formula  space group  system  functional  remark  result  lab value
quartz (O$_2$Si)  P3$_2$21  (0001) slab, d$_{slab}$ = 5.5 Å  GGA-PBEsol  -  E$_{vac}$ − E$_{VBM}$ 8.27 eV  O2Si (amorphous): ionisation energy 9.4 eV
HgSe$_2$Zn  P3m1  -  GGA-PBEsol  -  softest optical mode frequency at q = 0 (negative if unstable) 28.32 1/cm  -
Ge$_4$MgO$_{12}$Zn$_3$  C2  -  GGA-PBE  doubtful  hole effective mass (harmonic mean over directions) 3.342 mₑ  -
CW(001) slab  Cmcm  d$_{slab}$ = 5.9 Å  GGA-PBE  -  electron work function 4.33 eV  CW (P-6m2): work function 4.3 eV (approximate value)
HfTaTe$_4$  P2/m  -  PBE+D3(BJ)  -  mean atomic volume 26.6 Å3/atom  -
TiIrO4  Cmmm  -  GGA-PBE  -  mean density of states in a window of roughly ±0.2 eV centred on E$_F$ 0.394 states/eV per atom; Voigt–Reuss–Hill shear modulus 97.96 GPa; Young's modulus E in the Hill approximation 258.8 GPa  -
zinc-blende CdTe  F-43m  -  GGA-PBEsol  doubtful  mean atomic volume 34.2 Å3/atom  volume 34.01 Å³/atom (diffraction)
MnP-type GeNi(010) slab  -  d$_{slab}$ = 6.9 Å  GGA-PBE  doubtful: it includes the strain energy of another functional's geometry  surface formation energy 1.42 J/m^2  -
PtPd  C2/m  (100) surface, 9.1 Å film  GGA-PBE  -  electron work function 5.49 eV  -
As$_3$In$_6$P$_2$Sb  Cm  -  PBEsol+D3  -  formation energy -0.17 eV atom⁻¹  -
HfO$_4$Ti  Pmn2$_1$  -  GGA-PBE  -  theoretical direct band gap 3.486 eV  -
ClK(001) slab  -  d$_{slab}$ = 9.3 Å  GGA-PBEsol  -  E$_{vac}$ − E$_{VBM}$ 6.23 eV  ClK (Fm-3m): ionisation energy 8.72 eV (photoelectric threshold)
B$_4$HfSc  Immm  -  GGA-PBEsol  -  bulk modulus 235 GPa  -
rock-salt InN  -  -  LDA  doubtful  mean density of states in a window of roughly ±0.2 eV centred on E$_F$ 0.018 states/eV per atom  -
CuO(101) slab  P4$_2$/mmc  d$_{slab}$ = 10.2 Å  PBE+D3(BJ)  -  mean density of states in a window of roughly ±0.2 eV centred on E$_F$ 0.625 states/eV per atom  -
Ag$_3$Zn  P6$_3$/mmc  copper at the zinc position, x_Cu = 16.7%  GGA-PBEsol  doubtful  mean density of states in a window of roughly ±0.4 eV centred on E$_F$ 0.258 states/eV per atom  -